Computed values

Q: What does PET-MAD-S 1.6 (machine-learned potential) give for InGaAs2 (space group P3m1) (-0.75% biaxial strain in the (11-20) plane)?
A: The V/N is 25 A^3/atom.

Task: estimate the DFT (PBEsol) result for tetragonal cadmium indium sulfide (space group I-4).
Answer: polycrystalline shear modulus in the Voigt-Reuss-Hill approximation 16.09 GPa, polycrystalline Young's modulus (Hill) 40.97 GPa, C11 40.54 GPa, C12 23.63 GPa and C13 24.71 GPa

Q: What does DFT (PBE) give for wurtzite aluminum arsenide?
A: The static dielectric constant is 12.
As measured, AlAs (zincblende, F-43m) has a static permittivity of 10.1 (300 K).

Q: What does PBE+U give for orthorhombic GaCoAu2F7 (space group Imma)?
A: The largest local spin magnetic moment μ_spin is 2.810 μB.

Q: What does PET-MAD-S 1.6 (machine-learned potential) give for high quartz (silica) (+2% biaxial strain in the (0001) plane)?
A: The V/N is 14 A^3/atom.
Experimentally, unstrained SiO2 (P6222) has a volume of 13.23 Å³/atom (diffraction).

Q: What does SevenNet-0 (machine-learned potential) give for orthorhombic AlInO3 (space group Imma)?
A: The B0 is 177 GPa.

Q: What does SevenNet-l3i5 (machine-learned potential) give for rhombohedral ZrHf3N4 (space group R-3m) (+1% biaxial strain in the (10-10) plane)?
A: The V/N is 12 A^3/atom.

Q: What does DFT (PBEsol) give for a two-dimensional structure of germanium diselenide?
A: The D(E) averaged from about 0.2 eV below to about 0.2 eV above EF is 0.316 states/eV per atom.

Task: estimate the DFT (PBEsol) result for rhombohedral GaScN2 (space group R-3m).
Answer: frequency of the lowest Γ-point optical mode (negative values denote imaginary frequencies) 134.1 1/cm, direction-averaged optical dielectric constant 8.990, orientationally averaged refractive index in the long-wavelength limit 2.998 and refractive index difference ne − no -0.063

Q: What does PET-OMat-S (machine-learned potential) give for trigonal Ge2SbGaTe5 (space group P3m1) (P3m1 order with 30% unlike pairs) (remark: doubtful: it includes the strain energy of another functional's geometry)?
A: The total energy with respect to the P3m1 configuration with 20% unlike-atom pairs is -3.975 meV per atom.

Q: What does DFT (PBE) give for IrNiC (space group Fdd2)?
A: The largest local spin magnetic moment μ_spin is 0.000 μB.

Q: What does PET-OMat-S (machine-learned potential) give for monoclinic Ru2TaTiSi4 (space group P2/m)?
A: The ΔEf is -0.5 eV per atom.